Calculated properties

Calculations on a freestanding sheet of MoReSe4 with LDA yield a density of states within about 0.2 eV of the Fermi level of 0.414 states/eV per atom.

With PBEsol, we obtain for Pt in Fm-3m a density of states within about 0.2 eV of the Fermi level of 1.798 states/eV per atom, a mean Fermi velocity of 4.320 10⁵ m/s, a shear modulus (Hill average) of 67.24 GPa, a Young's modulus (Hill average) of 187.2 GPa, an elastic constant C12 of 254.8 GPa and an elastic constant C44 of 79.34 GPa. Experiment gives it a shear modulus of 60.8 GPa (293 K), a Young's modulus of 171 GPa (298 K, commercially pure), a C12 of 250.7 GPa (fcc, 298 K) and a C44 of 73.4 GPa (single crystal, 300 K, inelastic X-ray scattering).

With PBEsol, we obtain for FeNi5 in P4/mmm (+1% biaxial strain in the (001) plane) a density of states within about 0.2 eV of the Fermi level of 1.277 states/eV per atom, a spin polarisation near the Fermi level of -71.67 %, a largest spin moment on one atom of 2.614 μB, an energy relative to the unstrained cell of 1.804 meV/atom and a mean in-plane stress, positive in tension of 2.729 GPa.

With PBEsol, we obtain for CaLaPd2As2 in P-3m1 (on the lattice of BaLaPd2As2) a density of states within about 0.2 eV of the Fermi level of 0.249 states/eV per atom.